Simulation summary

tetragonal RuFeCe2Si2 (P-4m2)
functional: GGA-PBEsol
remark: doubtful
density of states N(E) averaged over approximately E_F ± 0.2 eV: 2.083 states/eV per atom

orthorhombic SnLi2O3 (Cmc21)
functional: GGA-PBEsol
E_f: -1.8 eV/atom

rhombohedral In2CdSiO6 (R3), uniaxial [0001] strain of +3%
functional: r²SCAN
volume: 11 Å³ per atom

monoclinic Zn2CaCs2S4 (C2/m), uniaxial [010] strain of -1%
functional: r²SCAN
effective mass of electrons: 0.31 m0

tetragonal NiPt2Ta (I4/mmm)
functional: EAM (force field)
remark: doubtful: it relaxed to a cell whose proportions differ from the given one's by over 8%; without LO-TO splitting
highest optical phonon frequency at Γ: 213 1/cm

cubic PoCl2 (Fm-3m)
functional: r²SCAN
volume: 29 Å³ per atom
experiment: PoCl2 (Pmmm): volume = 23.77 Å³/atom (diffraction)

monoclinic Ge2H12B2N2 (P21/c)
functional: DFT-LDA
effective mass of electrons: 0.72 m0

NaRhS2 (R3m)
functional: GGA-PBEsol
E_f: -0.8 eV/atom

ReOsO6, freestanding sheet, isotropic in-plane strain of +3.2%
functional: GGA-PBEsol
remark: doubtful
E_vac − E_F: 6.2 eV

Ga2Sn4BiAs (C2)
functional: HSE
theoretical band-gap energy: 0.0 eV

monoclinic KCN5O2 (Cc), -0.5% biaxial strain parallel to (001)
functional: HSE
volume: 15 Å³ per atom

rhombohedral Pb4HgS5 (R-3m)
functional: r²SCANh
theoretical E_g^dir: 1.196 eV